Simulation summary

Formula, Space group, System, Method, Remark, Result, measured
NiSiS3, C2/m, -, rev-vdW-DF2, -, computed E_gap 0.67 eV, -
MoCu3Al2, No. 123, -, PET-OMat-S (machine-learned potential), -, heat of formation -0.05 eV atom⁻¹, -
wolframite-type MgMoO4, P2/c, -2.4% biaxial strain in the (001) plane, DFT (r2SCAN), -, average volume per atom 10.5 Å3/atom, "unstrained MgMoO4 (C2/m): volume 13.23 Å³/atom (293 K, diffraction)"
ScCoZn, No. 74, -, PET-OMat-S (machine-learned potential), -, average volume per atom 15.0 Å3/atom, -
Cu2CdSnSe2Te2, No. 42, -, DFT-LDA, -, density of electronic states g(E) within roughly 0.2 eV on either side of the Fermi level 0.083 states/eV per atom, -
Ba2Pt, R-3m, -, r2SCAN+rVV10, -, density of electronic states g(E) within roughly 0.4 eV on either side of the Fermi level 0.608 states/eV per atom, -
TiFeIrZn, No. 216, -, DFT-LDA, without LO-TO splitting, maximum zone-center phonon frequency (no LO-TO splitting) 253 cm-1, -
Ta3W5, No. 229, -, OFR2, -, density of electronic states g(E) within roughly 0.2 eV on either side of the Fermi level 0.491 states/eV per atom, -